Calculated properties

Q: What does PBE+D3(BJ) give for blue gold (AuIn₂) (-0.8% (001) biaxial strain)?
A: The density of states N(E) averaged over approximately EF ± 0.2 eV is 0.341 states/eV per atom and the average vF is 11.49 10⁵ m/s.

Q: What does PBE give for KBiS2 in R-3m (on the lattice of TlBiS2)?
A: The calculated smallest valence-to-conduction band gap at the same k-point is 1.771 eV.
In the lab, unstrained KBiS2 (alloy, Fm-3m) shows a band gap of 1.23 eV (diffuse reflectance).